1. tetragonal AlBP₂ in P4̄m2: PBE (remark: without LO-TO splitting) highest optical phonon frequency at Γ 656 cm-1
2. 2H-silver: PBEsol elastic stiffness c33 191.1 GPa, elastic stiffness c44 28.27 GPa, Poisson's ratio (Voigt–Reuss–Hill average) 0.363, polycrystalline P-wave velocity 3.937 km/s, isotropic aggregate VS 1.827 km/s, Debye temperature from elastic constants 239.9 K [observed: Ag (Fm-3m): longitudinal speed of sound = 3600 m/s, or 3.6 km/s (typical value), transverse speed of sound = 1590 m/s (from measured elastic properties); Ag (fcc, Fm-3m): Poisson's ratio = 0.37 (298 K); Ag (phase not stated): Debye temperature = 215 K (35 to 873 K, calorimetric, mean value fitted over temperature range)]
3. fcc Ir in Fm-3m: MACE-MPA-0 (machine-learned potential) polycrystalline shear modulus in the Voigt-Reuss-Hill approximation 227.7 GPa, polycrystalline Young's modulus (Hill) 584.0 GPa, elastic stiffness c11 706.2 GPa, elastic stiffness c12 317.5 GPa, elastic stiffness c44 253.2 GPa, Poisson's ratio (Voigt–Reuss–Hill average) 0.282 [observed: shear modulus = 214 GPa, Young's modulus = 510 GPa, C11 = 599.47 GPa (single crystal, 298 K), C12 = 242 GPa (single crystal, 300 K), C44 = 256 GPa (single crystal, 300 K), Poisson's ratio = 0.26]
4. tetragonal LiRbSe in P4/nmm: PBEsol volume per atom 26 Å3/atom
5. ScInAlN3 in P3m1: LDA ΔHf -1.2 eV per atom
6. hexagonal AsBMo₂ in P6̄m2, fixed Mo₂AsP cell: PBEsol density of states within about 0.2 eV of the Fermi energy 0.468 states/eV per atom, average vF 3.983 10⁵ m/s, ħω_p (directional average) 3.827 eV, Drude plasma frequency for light polarized in the basal plane 3.812 eV, c-axis Drude plasma frequency 3.858 eV, direction-averaged resistivity scaling figure of merit (ρ0λ) 14.94 10⁻¹⁶ Ω m²
7. fluorite-type lanthanum dihydride, ε_biax = -0.5% in the (001) plane: PBEsol (remark: without LO-TO splitting) highest optical phonon frequency at Γ 968 cm-1
8. cubic N₄Ti₃Y in Pm3̄m: PET-OMAD-S (machine-learned potential) volume per atom 11 Å3/atom
9. rock-salt ScN in Fm-3m: PBE volume per atom 12 Å3/atom [observed: volume = 11.46 Å³/atom (diffraction)]
10. calcite lutetium borate: PBEsol lowest q = 0 optical phonon frequency ν_opt (minus sign if imaginary) 97.53 cm-1, average lattice thermal conductivity at 300 K 7.713 W m⁻¹ K⁻¹, lattice contribution to the thermal conductivity normal to the c axis at 300 K 7.492 W m⁻¹ K⁻¹, lattice thermal conductivity parallel to c (300 K) 8.156 W m⁻¹ K⁻¹, mean κ_lat of the monoisotopic crystal at T = 300 K 7.816 W m⁻¹ K⁻¹
11. alpha-Ti in P63/mmc, +0.8% biaxial strain in the (0001) plane: PET-MAD-S 1.6 (machine-learned potential) total energy per atom referenced to zero strain 1.430 meV atom⁻¹, average in-plane normal stress (+ tensile, − compressive) 1.635 GPa
12. cuprite cuprous oxide, (001)-plane biaxial strain: -1.5%, cell clamped out of plane: WC calculated Eg (direct) 0.603 eV [observed: unstrained Cu2O (Pn-3m): band gap = 2.17 eV (0 K)]
13. hexagonal CHf₂Ru in P6₃/mmc: PBEsol volume per atom 15 Å3/atom
14. GaAl2P3 in I-4m2: PBEsol (remark: without LO-TO splitting) highest optical phonon frequency at Γ 448 cm-1
15. B2 AuMg in Pm3̄m, -2.4% [001] uniaxial strain: PBE calculated E_gap 0.0 eV
16. cubic GaIn₂ in Fm3̄m: PET-OMat-S (machine-learned potential) ΔHf 0.0 eV per atom
17. B3 beryllium selenide: GW (G0W0 from PBE) calculated E_gap 3.7 eV [observed: band gap = 4.3 eV (adamantine, 300 K)]
18. Mg3Sb2 in P-3m1, at 2 GPa: GW (G0W0 from PBE) calculated Eg (direct) 1.721 eV
19. Hf2TiC2N in P3m1: PET-OMAD-S (machine-learned potential) volume per atom 11 Å3/atom
20. rhombohedral CS₃Zn in R3̄c: PBE+D4 hole conductivity effective mass (directional harmonic mean) 0.777 m₀
21. tetragonal Al₂Ta in I4/mmm: PBEsol basal-plane resistivity scaling figure of merit (ρ0λ) 9.299 10⁻¹⁶ Ω m², ρλ along the c-axis 7.467 10⁻¹⁶ Ω m²
22. B2 CoAl in Pm-3m, +2% uniaxial strain along [001]: r2SCAN (remark: doubtful) average vF 2.848 10⁵ m/s
23. tetragonal AlN₂Sc in P4̄m2, ε_biax = -0.75% in the (100) plane: PBE calculated Eg (direct) 2.901 eV
24. cubic zinc telluride, ε_biax = +1.5% in the (001) plane: HSE06 calculated Eg (direct) 2.134 eV [observed: unstrained ZnTe (F-43m): band gap = 2.26 eV (298 K)]